First-principles data

TiMo (space group Cmm2) | GGA-PBEsol | average volume per atom 15.7 Å³/atom
tetragonal magnesium telluride (space group P42/mnm), P = 0.5 GPa | LDA | average volume per atom 33.4 Å³/atom; vs measured: MgTe (P63mc) at ambient pressure: volume 33.00 Å³/atom (diffraction)
triclinic BeZnPb2SbPAs2 (space group P1) | GGA-PBEsol | average volume per atom 25.2 Å³/atom
orthorhombic copper(I) dicyanamide (space group Cmcm), -1% biaxial strain parallel to (010) | HSE06+D3 | average volume per atom 14.5 Å³/atom
cubic niobium monoxide (space group Pm-3m), P = 10 GPa | BEEF-vdW | average volume per atom 12.3 Å³/atom; vs measured: NbO (Pm-3m) at ambient pressure: volume 12.44 Å³/atom (diffraction)
Hf4PbGeAs6 (space group I-42m) | LDA | average volume per atom 18.9 Å³/atom
rhombohedral LiYTeSe (space group R3m) | r2SCAN+D3(BJ) | average volume per atom 25.3 Å³/atom
tetragonal Ca2PtH4 (space group I4/mmm) | HSE06 | average volume per atom 12.3 Å³/atom
BaSrSn2S4 (space group P2/m) | r²SCAN | average volume per atom 27.8 Å³/atom
orthorhombic Pd5In (space group Cmmm) | HSE06 | average volume per atom 15.6 Å³/atom
antifluorite Li2Te (space group Fm-3m) | r²SCAN | average volume per atom 23.0 Å³/atom; vs measured: volume 22.93 Å³/atom (diffraction)
tetragonal HfTiN (space group P4/nmm) | WC | average volume per atom 13.5 Å³/atom